First-principles data

compound & space group & measured & theory & remark & result \\
\hline
eulytine (bismuth orthosilicate) & - & refractive index 2.05 (at 589 nm) & DFT-r2SCAN & - & ε$_∞$ 3.93; ionic contribution to the dielectric constant 11.6; refractive index n 1.98; birefringence 0.000; reflectivity below the band gap 0.108; electronic polarisability 32.3 Å³ per formula unit \\
KB$_3$SeO$_7$ & P2$_1$/c, No. 14 & - & DFT-r2SCAN & - & ε$_∞$ 2.32; ionic contribution to the dielectric constant 1.94; refractive index n 1.52; birefringence 0.047; reflectivity below the band gap 0.043; electronic polarisability 12.9 Å³ per formula unit \\
lithium tetrabromogallate (LiGaBr$_4$) & P2$_1$/c, No. 14 & - & DFT-HSE06 & - & ε$_∞$ 3.20; refractive index n 1.79; birefringence 0.057; reflectivity below the band gap 0.080; electronic polarisability 16.9 Å³ per formula unit \\
MnNaKO$_2$ & Cccm, No. 66 & - & DFT-HSE06 & - & ε$_∞$ 3.10; refractive index n 1.76; birefringence 0.057; reflectivity below the band gap 0.076; electronic polarisability 7.60 Å³ per formula unit \\
tellurium dioxide (TeO$_2$) & Pmc2$_1$, No. 26 & TeO2 (alpha, tetragonal paratellurite, P41212): electronic permittivity 5.38 (single crystal, along c, 300 K, FT-IR reflectance); TeO2 (phase not stated): refractive index 2.26 (single crystal, at 630 nm, anomalous Bragg diffraction geometry); TeO2 (tellurite, Pbca): size of the birefringence 0.35 (single crystal, at 671 nm) & DFT-HSE06 & - & ε$_∞$ 4.52; refractive index n 2.13; birefringence 0.206; reflectivity below the band gap 0.130; electronic polarisability 5.82 Å³ per formula unit \\
BaGeB$_2$S$_6$ & P1, No. 1 & - & DFT-r2SCAN & - & ε$_∞$ 5.73; ionic contribution to the dielectric constant 4.70; refractive index n 2.39; birefringence 0.121; reflectivity below the band gap 0.169; electronic polarisability 29.0 Å³ per formula unit \\
VCaP$_2$O$_7$ & P$\bar{1}$, No. 2 & - & r2SCAN+U and HSE06 & - & ε$_∞$ 2.85; ionic contribution to the dielectric constant 4.65; refractive index n 1.69; birefringence 0.020; reflectivity below the band gap 0.065; electronic polarisability 11.7 Å³ per formula unit \\
P$_2$Te$_3$O$_{11}$ & P2$_1$/c, No. 14 & - & DFT-HSE06 & - & ε$_∞$ 3.60; refractive index n 1.90; birefringence 0.111; reflectivity below the band gap 0.096; electronic polarisability 25.0 Å³ per formula unit \\
Bi2PdO4 & P4/ncc & - & DFT-HSE06 & - & ε$_∞$ 5.68; refractive index n 2.38; birefringence 0.020; reflectivity below the band gap 0.167; electronic polarisability 16.2 Å³ per formula unit \\
Ag$_3$ScAs$_2$O$_8$ & C2/m, No. 12 & - & DFT-r2SCAN & has imaginary modes & ε$_∞$ 4.08; refractive index n 2.02; birefringence 0.046; reflectivity below the band gap 0.114; electronic polarisability 22.6 Å³ per formula unit; highest infrared-active longitudinal optical mode frequency 889 cm^-1 \\
SnB$_2$O$_3$F$_2$ & P31m, No. 157 & - & DFT-r2SCAN & - & ε$_∞$ 3.26; ionic contribution to the dielectric constant 7.56; refractive index n 1.80; birefringence 0.033; reflectivity below the band gap 0.082; electronic polarisability 8.63 Å³ per formula unit \\
irarsite (IrAsS) & P2$_1$3, No. 198 & - & DFT-HSE06 & - & ε$_∞$ 12.6; refractive index n 3.55; birefringence 0.000; reflectivity below the band gap 0.314; electronic polarisability 9.30 Å³ per formula unit \\
SnScCo$_2$O$_6$ & R3, No. 146 & - & DFT-HSE06 & - & ε$_∞$ 4.73; refractive index n 2.17; birefringence 0.063; reflectivity below the band gap 0.137; electronic polarisability 14.2 Å³ per formula unit \\
Hf$_2$As$_2$O$_{12}$S & Cc, No. 9 & - & DFT-r2SCAN & has imaginary modes & ε$_∞$ 2.78; refractive index n 1.67; birefringence 0.027; reflectivity below the band gap 0.063; electronic polarisability 24.6 Å³ per formula unit; highest infrared-active longitudinal optical mode frequency 1227 cm^-1 \\
SnNiTeO$_6$ & P$\bar{3}$1c, No. 163 & - & r2SCAN+U and HSE06 & - & ε$_∞$ 4.22; ionic contribution to the dielectric constant 6.94; refractive index n 2.05; birefringence 0.080; reflectivity below the band gap 0.119; electronic polarisability 12.2 Å³ per formula unit \\
Be$_2$Na$_2$Si$_3$O$_9$ & Pnma, No. 62 & - & DFT-HSE06 & - & ε$_∞$ 2.33; refractive index n 1.52; birefringence 0.011; reflectivity below the band gap 0.043; electronic polarisability 13.8 Å³ per formula unit \\
chenite Pb$_4$CuS$_2$O$_{14}$H$_6$ & - & refractive index 1.909 (chenite, single crystal, at 589 nm, middle principal value) & r2SCAN and HSE06 & - & ε$_∞$ 3.35; ionic contribution to the dielectric constant 12.3; refractive index n 1.83; birefringence 0.056; reflectivity below the band gap 0.086; electronic polarisability 34.7 Å³ per formula unit \\
Zr$_3$HfSr$_4$O$_{12}$ & P$\bar{1}$, No. 2 & - & DFT-r2SCAN & - & ε$_∞$ 4.20; ionic contribution to the dielectric constant 29.7; refractive index n 2.05; birefringence 0.009; reflectivity below the band gap 0.119; electronic polarisability 34.1 Å³ per formula unit \\
Co$_2$MgBaF$_8$ & P$\bar{1}$, No. 2 & - & DFT-HSE06 & - & ε$_∞$ 2.19; refractive index n 1.48; birefringence 0.061; reflectivity below the band gap 0.037; electronic polarisability 11.5 Å³ per formula unit \\
Se$_2$S & C2, No. 5 & - & r2SCAN and r2SCAN+rVV10 & - & ε$_∞$ 8.19; ionic contribution to the dielectric constant 0.71; refractive index n 2.86; birefringence 0.854; reflectivity below the band gap 0.232; electronic polarisability 13.2 Å³ per formula unit \\
T-yttrium niobate & - & - & DFT-HSE06 & - & ε$_∞$ 4.16; refractive index n 2.04; birefringence 0.056; reflectivity below the band gap 0.117; electronic polarisability 9.08 Å³ per formula unit \\
Zn$_2$CaF$_6$ & P$\bar{3}$1m, No. 162 & - & DFT-HSE06 & - & ε$_∞$ 2.14; refractive index n 1.46; birefringence 0.028; reflectivity below the band gap 0.035; electronic polarisability 7.66 Å³ per formula unit \\
Ba2GaNbO6 & Fm-3m & - & DFT-r2SCAN & - & ε$_∞$ 4.71; ionic contribution to the dielectric constant 28.4; refractive index n 2.17; birefringence 0.000; reflectivity below the band gap 0.136; electronic polarisability 17.3 Å³ per formula unit \\
ScAs$_3$S$_6$ & P2$_1$/m, No. 11 & - & r2SCAN and r2SCAN+rVV10 & has imaginary modes & ε$_∞$ 9.68; refractive index n 3.11; birefringence 0.715; reflectivity below the band gap 0.264; electronic polarisability 38.2 Å³ per formula unit; highest infrared-active longitudinal optical mode frequency 393 cm^-1 \\